Calculated properties

SevenNet-0 (machine-learned potential) gives Al$_{2}$In$_{3}$P$_{4}$Sb (Imm2, #44) (+1.6% axial strain along [100] at fixed cross-section) (remark: without LO-TO splitting) a highest phonon wavenumber at q = 0 (without LO–TO splitting) of 367 1/cm.
r²SCAN predicts that Zn$_{3}$Cd$_{2}$S$_{2}$Se$_{3}$ (Imm2, #44) (remark: without LO-TO splitting) has a highest phonon wavenumber at q = 0 (without LO–TO splitting) of 301 1/cm.
r²SCAN+D3(BJ) gives Ca2LaC2 (R-3m) (on the lattice of Ca2LaN2) (remark: without LO-TO splitting) a highest phonon wavenumber at q = 0 (without LO–TO splitting) of 429 1/cm.
PET-OMAD-S (machine-learned potential) predicts that NbTa$_{2}$Si$_{2}$ (P4/mbm, #127) (remark: without LO-TO splitting) has a highest phonon wavenumber at q = 0 (without LO–TO splitting) of 465 1/cm.
HSE06 gives RuFrF$_{6}$ (R-3, #148) (remark: without LO-TO splitting) a highest phonon wavenumber at q = 0 (without LO–TO splitting) of 669 1/cm.
PBEsol gives Al$_{2}$In$_{2}$P$_{3}$As (P3m1, #156) (keeping the Ga$_{2}$Al$_{2}$P$_{3}$As lattice) (remark: without LO-TO splitting) a highest phonon wavenumber at q = 0 (without LO–TO splitting) of 487 1/cm.
r²SCAN predicts that Al$_{2}$InScN$_{4}$ (P2/m, #10) (remark: without LO-TO splitting) has a highest phonon wavenumber at q = 0 (without LO–TO splitting) of 680 1/cm.
r²SCAN+D3(BJ) predicts that SiP (P-3m1) (remark: without LO-TO splitting) has a highest phonon wavenumber at q = 0 (without LO–TO splitting) of 563 1/cm. Experimentally, SiP (Cmc21) has a highest zone-centre phonon of 554 cm⁻¹ (polarised Raman).
PBEsol predicts that AlGa$_{3}$B$_{3}$N$_{7}$ (R3m, #160) (external pressure of 8 GPa) (remark: without LO-TO splitting) has a highest phonon wavenumber at q = 0 (without LO–TO splitting) of 1226 1/cm.
HISS+SOC gives NbGe2 (I4/mmm) (remark: without LO-TO splitting) a highest phonon wavenumber at q = 0 (without LO–TO splitting) of 225 1/cm.
PET-OMat-S (machine-learned potential) gives Zr5Ru (Cmmm) (on the lattice of Nb5Ru) (remark: without LO-TO splitting) a highest phonon wavenumber at q = 0 (without LO–TO splitting) of 256 1/cm.
HSE06 gives ZnBeGe$_{2}$As$_{4}$ (I-4, #82) ([100]–[001] shear strain: +4.5%) (remark: without LO-TO splitting) a highest phonon wavenumber at q = 0 (without LO–TO splitting) of 526 1/cm.